Computed values

In experiments on Al0.75Ga0.25As (alloy, F-43m), the refractive index is 3.027 (film, at 1550 nm, m-line grating coupling). When gallium aluminum arsenide (GaAl3As4) (space group Amm2) (uniaxial [100] strain of +1.5%) is calculated with r2SCAN+D3(BJ)-ATM, the lowest zone-center optical phonon frequency (negative if imaginary) is 70.16 1/cm, the average high-frequency dielectric constant is 8.964 and the n_avg (long-wavelength limit, mean over directions) is 2.994.
We ran PET-MAD-S 1.6 (machine-learned potential) on SnGeSi6 (space group R3m) (P = 1 GPa) (remark: without LO-TO splitting) and found that its top zone-centre optical mode is 485 1/cm.
When strontium sulfide (SrS2) (space group I4/mcm) is calculated with WC, the volume is 23.3 Å³ per atom.
When potassium sodium vanadium oxide (KNaVO3) (space group C2/c) is calculated with r2SCAN, the highest spin moment of any atom is 1.010 μB.
We ran PET-OMat-S (machine-learned potential) on the Ti-W-Ru-Cu compound TiWRuCu (space group P4mm) and found that its lowest zone-center optical phonon frequency (negative if imaginary) is 152.1 1/cm.
In experiments on unstrained NiSe (P63/mmc), the volume is 15.55 Å³/atom (diffraction). When hexagonal NiSe (space group P63/mmc) (-2% biaxial strain in the (11-20) plane) is calculated with LDA, the volume is 14.1 Å³ per atom.
When a 2D form of Mo2SSe3 is calculated with LDA (remark: doubtful), the ionization potential (IP) is 5.37 eV.
We ran PBEsol on ruthenium iron carbide (RuFe3C4) (space group R3) and found that its calculated direct band gap is 0.458 eV.